Q: What does SevenNet-l3i5 (machine-learned potential) give for HgPdTi4 (space group P4/mmm) (in the unit cell of Zr4PdHg) (remark: without LO-TO splitting)?
A: The highest zone-center phonon frequency is 212 cm-1.

Q: What does GFN1-xTB (tight binding) give for GeSi5 (space group I-4m2)?
A: The volume is 22.3 Å³/atom.

Task: estimate the BEEF-vdW result for L12 Ag3In.
Answer: volume 19.8 Å³/atom
Experiment gives it a volume of 17.79 Å³/atom (diffraction).

Q: What does TM give for In4Mo (space group Im-3m)?
A: The density of states within about 0.2 eV of the Fermi level is 0.090 states/eV per atom.